First-principles data

At the DFT-PBEsol level, rhombohedral Ge₃Si₃N₈ (#146) (+4.5% shear strain between [0001] and [11-20]) shows an energy relative to the unstrained cell of 6.943 meV/atom and a shear stress of 4.723 GPa.
According to HSE06@PBE, InGa2Al3N6 (P3m1) (-2% uniaxial strain along [0001]) has a calculated smallest direct gap of 2.499 eV.
At the r2SCANh level, CuScO2 (P63/mmc) (on the lattice of CuGaO2) shows a calculated band gap of 3.2 eV. When unstrained CuScO2 (3-layer polytype, R-3m) is measured, the optical gap is 3.88 eV (powder, UV-vis absorption spectra).
According to DFT-PBE, antifluorite K₂SnCl₆ (+2.25% biaxial strain in the (001) plane) (remark: without LO-TO splitting) has a highest zone-center phonon of 296 cm⁻¹. When unstrained K2SnCl6 (Fm-3m) is measured, the highest zone-centre phonon is 322 cm⁻¹ (powder, Raman spectroscopy).
According to DFT-PBE, Li2OsFeN6 (R-3) (at 8 GPa) has a magnetic moment of 0.0 μB per atom.
According to vdW-DF-cx, trigonal ReSnTe₄ (#156) has a density of states within about 0.2 eV of the Fermi level of 0.867 states/eV per atom.
At the DFT-PBEsol level, a sheet of ZrPtS4 (+2% uniaxial strain in its plane, at right angles to a shortest lattice vector) (remark: without LO-TO splitting) shows a highest zone-center phonon of 327 cm⁻¹.
At the DFT-PBE level, cubic Mg₈Fe₄B (#227) shows a formation energy of 0.2 eV per atom.